Calculated properties

LDA run on Sn3Se5S, sheet, -1% biaxial strain in its plane finished: computed minimum direct band gap = 1.149 eV
PBEsol run on ScGa₃O₆ (space group P3̄m1) finished: computed minimum direct band gap = 2.412 eV
HSE06@PBE run on HgZn₂Te₃ (space group P6₃mc) finished: computed minimum direct band gap = 1.125 eV
HSE06@PBE run on ordered In₀.₅Al₀.₅Sb (space group P4̄m2), +1.5% shear, axes [001] and [110] finished: computed minimum direct band gap = 1.318 eV
LDA run on KScPb₂O₆ (space group Amm2), keeping the KScTi₂O₆ lattice finished: computed minimum direct band gap = 1.260 eV
RPBE run on ferruccite (sodium borofluoride) (space group Cmcm), under biaxial strain of +0.5% in the (100) plane finished: computed minimum direct band gap = 8.066 eV
GW (G0W0@PBEsol) run on Y2ScAlO6 (space group P-6m2), +1% biaxial strain in the (0001) plane finished: computed minimum direct band gap = 5.552 eV
HSE06@PBE run on Ga4Al3As7 (space group Cm), Cm order with 52% unlike pairs finished: computed minimum direct band gap = 1.814 eV
PBE run on In₆AlP₇ (space group I4̄m2) finished: computed minimum direct band gap = 1.031 eV
LDA run on NaBiTi₂O₆ (BNT) (space group Cmm2), P = 4 GPa finished: computed minimum direct band gap = 2.314 eV; vs measured: Bi0.5Na0.5TiO3 (rhombohedral perovskite, R3c) at ambient pressure: band gap 3.07 eV (powder, UV-vis absorption)
TASK run on B₂NP (space group P6̄m2) finished: computed minimum direct band gap = 0.311 eV
HSE06@PBE run on PbSnCl₄, 2D sheet, keeping the PbSnBr₄ lattice finished: computed minimum direct band gap = 3.761 eV
PBEsol run on InSc₅N₆ (space group R32) finished: computed minimum direct band gap = 1.895 eV
PBE run on CdCuF₃ (space group P2/m), keeping the CaCuF₃ lattice finished: computed minimum direct band gap = 1.150 eV
r2SCAN+rVV10 run on ordered WSe₁.₅Te₀.₅ (space group P3m1) finished: computed minimum direct band gap = 1.282 eV
AM05 run on ordered LiTa₀.₅Nb₀.₅O₃ (space group Fm3̄m), P = 2.5 GPa finished: computed minimum direct band gap = 1.880 eV
HSEsol run on Sc2O3 (space group R-3c) finished: computed minimum direct band gap = 6.152 eV; vs measured: Sc2O3 (bixbyite, Ia-3): band gap 6.3 eV
HSE06@PBE run on ordered Ba₀.₅Sr₀.₅Zr₀.₅Hf₀.₅O₃ (space group F4̄3m) finished: computed minimum direct band gap = 5.298 eV
PBE0@PBE run on Mg₂ZnO₃ (space group C2/m), under biaxial strain of -2% in the (001) plane finished: computed minimum direct band gap = 5.816 eV
PBEsol run on ScInGaN₃ (space group Cm) finished: computed minimum direct band gap = 1.381 eV
optB88-vdW run on Mg₄H₂O₅ (space group P3̄m1), [11̄00] axis strained uniaxially by +1% finished: computed minimum direct band gap = 4.458 eV
HSE06@PBE run on GaAlO₃ (space group Cm), under biaxial strain of -1.6% in the (001) plane finished: computed minimum direct band gap = 5.077 eV; vs measured: GaAlO3 (alloy, R-3c): band gap 6.45 eV (film, XPS energy-loss onset)
LDA run on GeTeO₄ (space group Cmmm) finished: computed minimum direct band gap = 1.692 eV
HSE06@PBE run on ordered Si₀.₅Ge₀.₅ (space group P3m1) finished: computed minimum direct band gap = 1.459 eV